Simulation summary

formula; symmetry; system; method; remark; result; observed
CaZnSbH; R-3m; -; DFT (PBEsol); -; "elastic stiffness coefficient c13 22.07 GPa; elastic stiffness coefficient c33 88.59 GPa; elastic stiffness coefficient c44 31.99 GPa; Voigt-Reuss-Hill Poisson ratio ν_VRH 0.227; longitudinal sound velocity vl (polycrystalline) 4.446 km/s; transverse sound velocity vt of the polycrystalline aggregate 2.643 km/s"; -
Mg2ZnAs2; P3m1; (0001) in-plane biaxial strain of -1.5%; DFT (r2SCAN); -; "cell length a 4.076 Å; lattice parameter c 6.791 Å; ρ 4.484 g/cm^3; avg. NN distance rNN 2.579 Å; distance from zinc to the closest atom in its first coordination shell 2.507 Å; d_max from Zn to its first coordination shell 2.948 Å"; -
silicon tetrafluoride; I-43m; P = 4 GPa; DD-r2SCANH; -; computed direct band gap 15.90 eV; -
KB2NbO6; R-3; -; DD-r2SCANH; -; computed E_gap 5.83 eV; -
SrCuTeF; P4/nmm; -; DFT (r2SCAN); -; cell volume per atom 20.7 Å3/atom; -
Ba2PdCuP2; Amm2; -; SOGGA; -; cell volume per atom 22.7 Å3/atom; -
Pt2CuAl5; Pm; -; hybrid DFT (HSE06); -; density of states within about 0.2 eV of the Fermi energy 0.247 states/eV per atom; -
CsLiO2Cl; Cm; -; hybrid DFT (HSE06); -; Debye temperature ΘD from the average sound velocity 157.0 K; -
BaLaAuS2Se; Cmcm; -; DFT (r2SCAN); -; E_form -1.86 eV per atom; -
ordered HfTa0.5Nb0.5S2Se2; C2/m; -; r2SCAN+D3(BJ); -; avg. NN distance at the Nb site (6 neighbors) 2.537 Å; -
PbLaO2F; P2_1/m; -; SevenNet-0 (machine-learned potential); -; bulk modulus B 37 GPa; -
GaBAs2; P-4m2; P = 9 GPa; DFT (PBEsol); doubtful: two programs disagree under PBEsol; "average lattice thermal conductivity at room temperature 61.72 W m⁻¹ K⁻¹; lattice thermal conductivity parallel to c (300 K) 51.71 W m⁻¹ K⁻¹; average lattice thermal conductivity of the isotopically pure crystal at room temperature 64.41 W m⁻¹ K⁻¹"; -
cubic lanthanum ferrite; -; -; DFT (PBEsol); doubtful; E_form -2.47 eV per atom; LaFeO3 (Pnma): formation enthalpy -1374 kJ/mol (298 K)
ZnSiN2; R3m; -; r2SCAN+D4; -; hole eff. mass (directional harmonic avg.) 0.689 mₑ; -
ordered Cd0.25Zn0.75Te; P-43m; -; DFT (r2SCAN); -; E_form -0.55 eV per atom; -
ordered Sc0.5Al0.5N; P-4m2; (001) in-plane biaxial strain of -1%; SCAN; -; computed E_gap 2.49 eV; -
ZrNi2P2; P-3m1; -; PET-OMAD-S (machine-learned potential); -; "G_VRH 63.28 GPa; Young's modulus E in the Hill approximation 168.1 GPa; elastic stiffness coefficient c11 255.1 GPa; elastic stiffness coefficient c12 120.4 GPa; elastic stiffness coefficient c13 111.1 GPa; elastic stiffness coefficient c33 270.2 GPa"; -
Rh2PtSn; P4/mmm; -; hybrid DFT (HSE06); -; cell volume per atom 15.3 Å3/atom; -
potassium tetrabromoplatinate(II); P4/mmm; -; PET-MAD-S 1.6 (machine-learned potential); -; cell volume per atom 33.6 Å3/atom; -
Ta2TiVN4; P4mm; -; DFT (PBEsol); -; "density of states within about 0.2 eV of the Fermi energy 0.563 states/eV per atom; G_VRH 146.9 GPa; Young's modulus E in the Hill approximation 382.6 GPa; elastic stiffness coefficient c11 538.0 GPa; elastic stiffness coefficient c12 265.6 GPa; elastic stiffness coefficient c13 217.1 GPa"; -
Pd7Ir; Fm-3m; -; HISS; without LO-TO splitting; top zone-centre optical mode 248 cm^-1; -
BaMgIn2; Fm-3m; -; DFT-LDA; without LO-TO splitting; top zone-centre optical mode 140 cm^-1; -
emplectite CuBiS2; -; P = 3 GPa; HISS; -; computed direct band gap 1.835 eV; CuBiS2 (Pnma) at ambient pressure: band gap 1.65 eV
SrMgGa3; I-4m2; -; vdW-DF3-opt1; -; density of states within about 0.2 eV of the Fermi energy 0.267 states/eV per atom; -